AM05 run on Ba2SmInSe5 (space group Cmc21) (remark: 4f levels left out) finished: computed bandgap energy = 1.1 eV
G0W0@HSE06 run on orthorhombic SiSe2 (space group Ibam), on the r2SCAN+rVV10 structure finished: computed bandgap energy = 3.7 eV; vs observed: SiSe2 (phase not stated): band gap 2.4 eV
CAM-B3LYP run on Tl2S (thallium(I) sulfide) (space group R3), on the r2SCAN+rVV10 structure finished: computed bandgap energy = 3.6 eV; vs observed: band gap 1.12 eV (anti-CdI2-type superstructure, optical absorption)
B3LYP run on Na2B8O13 (disodium octaborate) (space group P21/c) finished: computed bandgap energy = 7.4 eV
optB86b-vdW run on SmCsGeSe4 (space group P212121) (remark: 4f levels left out) finished: computed bandgap energy = 1.6 eV; vs observed: band gap 2.2 eV
HSE06 hybrid DFT run on sillenite-type bismuth silicon oxide, on the r2SCAN structure finished: computed bandgap energy = 3.6 eV; vs observed: band gap 3.25 eV (300 K, photocurrent excitation)
QSGW run on AuRbI3 (space group C2/m), on the r2SCAN+rVV10 structure finished: computed bandgap energy = 1.6 eV; vs observed: band gap 1.11 eV (distorted double perovskite, monoclinic, powder absorption spectroscopy)
LAK run on NaCl-type neodymium nitride, on the r2SCAN structure (remark: 4f levels left out) finished: computed bandgap energy = 0.3 eV
r²SCAN0 run on InPS4 (space group I-4) finished: computed bandgap energy = 4.6 eV; vs observed: band gap 3.44 eV
HSE06 hybrid DFT run on Pb2O3 (lead sesquioxide) (space group P21/c) finished: computed bandgap energy = 2.1 eV
DFT (PBE) run on MgBr2 (magnesium bromide) (space group P-3m1) finished: computed bandgap energy = 4.5 eV; vs observed: band gap 8.2 eV
r²SCAN0 run on MoAg2I4O14 (space group C2/c), on the r2SCAN structure finished: computed bandgap energy = 4.1 eV
G0W0@PBE run on chalcopyrite silver aluminium selenide, on the r2SCAN structure finished: computed bandgap energy = 2.3 eV; vs observed: band gap 2.7 eV (powder, diffuse reflectance)
HSE06 hybrid DFT run on benitoite (TiBaSi3O9) finished: computed bandgap energy = 5.1 eV
B3LYP run on GdK3F6 (space group P21/c) finished: computed bandgap energy = 8.3 eV
r²SCAN, corrected for spin-orbit coupling run on KIO4 (potassium periodate) (space group I41/a) finished: computed bandgap energy = 3.1 eV
PBE0 run on rock-salt iron(II) oxide, on the r2SCAN+U structure finished: computed bandgap energy = 3.0 eV
r²SCAN0 run on Nd2Te3 (neodymium(III) telluride) (space group Pnma) (remark: 4f levels left out) finished: computed bandgap energy = 1.2 eV; vs observed: Nd2Te3 (phase not stated): band gap 0.8 eV
r²SCAN+rVV10 run on Ga2BaGe2O8 (space group P21/c) finished: computed bandgap energy = 4.1 eV
HSE06 hybrid DFT run on alpha-Zn2BaAs2 finished: computed bandgap energy = 0.8 eV; vs observed: Zn2BaAs2 (tetragonal ThCr2Si2-type (beta), I4/mmm): band gap 0.23 eV (ceramic, four-probe dc conductivity)
GLLB-SC run on NaIn(TeO3)2 (space group Pbca), on the r2SCAN structure finished: computed bandgap energy = 5.1 eV
HSE06 hybrid DFT run on double perovskite AgTlCs2Br6, on the r2SCAN+rVV10 structure finished: computed bandgap energy = 0.0 eV; vs observed: band gap 0.95 eV
HSEsol run on orthorhombic lanthanum indate (space group Pnma) finished: computed bandgap energy = 4.4 eV
r²SCAN+D4 run on YAG (YAG) (space group Ia-3d) finished: computed bandgap energy = 5.1 eV; vs observed: band gap 6.5 eV (garnet, 298 K)
HISS run on VAgCs2S4 (space group Fddd), on the r2SCAN+rVV10 structure finished: computed bandgap energy = 2.8 eV
G0W0@PBE run on In2La2BaS7 (space group Pbam), on the r2SCAN structure finished: computed bandgap energy = 2.4 eV
vdW-DF-cx run on Zn2GeO4 (space group R-3) finished: computed bandgap energy = 2.1 eV; vs observed: band gap 4.6 eV (willemite)
r²SCAN0 run on Cr3Si (trichromium silicide) (space group Pm-3n) finished: computed bandgap energy = 0.0 eV; vs observed: band gap 0 eV (A15, metallic, no gap)
G0W0@r²SCAN, plus r²SCAN's shift by spin-orbit coupling run on SrAl2O4 (space group P21), on the r2SCAN structure finished: computed bandgap energy = 7.3 eV; vs observed: band gap 6.5 eV
r²SCANh run on B1 lithium fluoride finished: computed bandgap energy = 11.5 eV; vs observed: band gap 14.0 eV
PBEsol with its own U and V run on CuCdSe2O6 (space group P21/c), on the r2SCAN structure finished: computed bandgap energy = 3.2 eV
r²SCANh run on In4Ba5Te4S7 (space group Imm2), on the r2SCAN+rVV10 structure finished: computed bandgap energy = 2.2 eV; vs observed: band gap 2.13 eV (optical absorption edge)